Ag2FeInO4 (C2/m) was studied in MACE-MPA-0 (machine-learned potential), where its volume per atom equals 14 Å³ per atom.

Within TM, Cs2MgGeTe4 (I-42m) is found to have a volume per atom of 37 Å³ per atom.

Within MACE-MPA-0 (machine-learned potential), SrBi2Sc2O7 (R32, #155) is found to have a volume per atom of 20 Å³ per atom.

Within PET-MAD-S 1.6+D3(BJ) (machine-learned potential), CaThI6 (C2/m, #12) is found to have a volume per atom of 45 Å³ per atom.

Within HSE06, ScPdGe (P-62m, #189) is found to have a volume per atom of 17 Å³ per atom.

Within PBEsol, Ca4ZnIn (P4/mmm) is found to have a volume per atom of 30 Å³ per atom.

NaCdSb (P63/mmc, #194) was studied in HSE06, where its volume per atom equals 29 Å³ per atom.

Within MACE-MPA-0+D3(BJ) (machine-learned potential), NaTaOCl4 (C2, #5) (-0.8% equibiaxial strain in (100)) is found to have a volume per atom of 23 Å³ per atom.

Within PET-OMat-S (machine-learned potential), rock-salt MgSe (Fm-3m) is found to have a volume per atom of 21 Å³ per atom.

AlBNP (Pmm2, #25) (uniaxial strain ∥ [001]: -1.2%) was studied in r²SCAN, where its volume per atom equals 11 Å³ per atom.

Within vdW-DF3-opt1, CsMg4Sb3 (P4/mmm, #123) is found to have a volume per atom of 31 Å³ per atom.

Within PET-OMAD-S (machine-learned potential), WN2 (tungsten dinitride) (P-6m2, #187) (-1.2% equibiaxial strain in (10-10)) is found to have a volume per atom of 9 Å³ per atom. When unstrained WN2 (R-3m) is measured, the volume is 13.18 Å³/atom (diffraction).

Within LDA, PbGeTe3 (P-31m, #162) is found to have a volume per atom of 31 Å³ per atom.

Pt2CuAl (Cmmm, #65) was studied in PBEsol, where its volume per atom equals 14 Å³ per atom.

Within OFR2, Ga2AlBSb4 (P3m1, #156) (+1% equibiaxial strain in (0001)) is found to have a volume per atom of 26 Å³ per atom.

Within optB86b-vdW, Ni4MnGe3 (Im-3m) (remark: not the ground state) is found to have a volume per atom of 12 Å³ per atom.

Cu2CdSnS2Te2 (Fmm2) was studied in r²SCAN+SOC, where its volume per atom equals 25 Å³ per atom.

Within PBEsol, LaCo2SnSi (I4mm, #107) is found to have a volume per atom of 18 Å³ per atom.

Within r²SCAN+D3(BJ)-ATM, high-temperature tetragonal niobyl phosphate (-0.8% equibiaxial strain in (100)) is found to have a volume per atom of 12 Å³ per atom. Experimentally, unstrained NbPO5 (P4/n) has a volume of 11.97 Å³/atom (diffraction).

AuAl (Pnma, #62) was studied in PBEsol, where its volume per atom equals 17 Å³ per atom.

Within SevenNet-l3i5 (machine-learned potential), TaCu3 (Pm-3m, #221) is found to have a volume per atom of 14 Å³ per atom.

TiMoGe2 (Imm2) was studied in BEEF-vdW, where its volume per atom equals 16 Å³ per atom.

Within PBEsol, AgAl7 (P4/mmm, #123) is found to have a volume per atom of 16 Å³ per atom.

Within PBEsol, Zr2CSi (P63/mmc, #194) is found to have a volume per atom of 16 Å³ per atom.